{"compound": "Cs3Li2RbSb2", "space_group": "#6", "method": "DFT (r2SCAN)", "median of the energy distribution of optical transitions [eV]": 3.151, "E_mix (ref. Cs2LiSb and Rb2LiSb, both Cmcm) [meV atom⁻¹]": 2.58}
{"compound": "In8P5Sb3", "space_group": "Cm", "system": "neutral Sb-on-P antisite (site 1 of 5), 32-atom cell, from the pure elements", "method": "PET-MAD-S 1.6+D3(BJ) (machine-learned potential)", "defect formation enthalpy ΔHf [eV]": 0.5}
{"compound": "okayamalite (B2Ca2O7Si)", "method": "DFT (r2SCAN)", "average volume per atom [Å³/atom]": 10, "lab value": "volume 10.19 Å³/atom (diffraction)"}
{"compound": "HfZrVS6", "space_group": "P312", "method": "DFT (PBEsol)", "density of states within about 0.2 eV of the Fermi energy [states/eV per atom]": 0.531, "DOS spin polarization near EF [%]": 95.72, "maximum local spin moment [μB]": 1.315}